Computed values

| Formula | Symmetry | experiment | Method | Result |
|---|---|---|---|---|
| CuFeO(PO4) | #15 | CuFeO(PO4) (Pnma): volume 10.77 Å³/atom (diffraction) | DFT (PBEsol) | cell volume per atom 10.9 Å³/atom |
| Fe2V4O13 | #12 | Fe2V4O13 (phase not stated): density 3.12 g/cm³ (crystalline phase) | r2SCAN+U | crystallographic density Dx 2.14 g/cm^3 |
| Cs2NiFeO4 | #82 | - | r2SCAN+U | calculated smallest direct gap 1.87 eV |
| WF3 | Pm-3m | - | r2SCAN+U+rVV10 | largest site-resolved magnetic moment 1.49 μ_B; magnetic polarization J 0.00 T; E(lowest non-FM order) − E(FM) -113.5 meV per magnetic atom |
| Sr3Sc2O5Cl2 | #139 | - | HSE06 hybrid DFT | formation energy from the elements -3.19 eV atom⁻¹ |
| S8O | #4 | - | r2SCAN+D4 | net spin moment 0.00 μ_B/atom |
| La2CuAlO6 | #148 | - | HSE06 hybrid DFT | formation energy from the elements -2.69 eV atom⁻¹ |
| Mn2CrCl6 | #58 | - | r2SCAN+U | crystallographic density Dx 3.04 g/cm^3; E_hull (compound itself excluded from the hull) 27 meV per atom |